DFT results

compound & symmetry & functional & formation energy per atom [eV per atom] & experimental value \\
\hline
terbium scandate & #62 & rev-vdW-DF2 & -3.75 & - \\
Cs2CuNbSe4 & Fddd & DFT-LDA & -0.97 & - \\
rhodochrosite (manganese carbonate) & - & SCAN & -1.74 & formation enthalpy = -894.1 kJ/mol (298 K) \\
β-iron selenide & #129 & r2SCAN+D3 & -0.39 & formation enthalpy = -0.39 eV/atom (298 K) \\
LaV2Al20 & #227 & r2SCAN+D3 & -0.22 & - \\
chromium(II) chloride & #58 & PBE0 & -1.48 & formation enthalpy = -398 kJ/mol (298 K, solution calorimetry) \\
C15 ScAl2 & - & vdW-DF-cx & -0.50 & formation enthalpy = -141.6 kJ/mol (reaction calorimetry) \\
A15 Nb3Au & - & optB86b-vdW & -0.11 & - \\
Be4B & P4/nmm & optB86b-vdW & -0.03 & formation enthalpy = -18.8 kcal/mol, or -0.163 eV/atom (298 K) \\
HoB2 & P6/mmm & BEEF-vdW & -0.61 & - \\
Pd2HfGa & Fm-3m & HSEsol & -0.89 & - \\
AuCd-type MoPt & - & RPBE & -0.32 & - \\
C15 NbCr2 & #227 & DFT-LDA & -0.02 & formation enthalpy = -5 kcal/mol (298 K) \\
chromium tetraphosphide & #15 & SCAN & -0.31 & - \\
rock-salt barium sulfide & #225 & PET-OMat (a learned potential that was trained on PBE), at its own relaxed structure and not DFT's & -2.08 & formation enthalpy = -460 kJ/mol (298 K) \\
fluorite cadmium fluoride & #225 & PBE0 & -2.33 & formation enthalpy = -700.4 kJ/mol, or -2.42 eV/atom (C1 (fluorite), 298.15 K) \\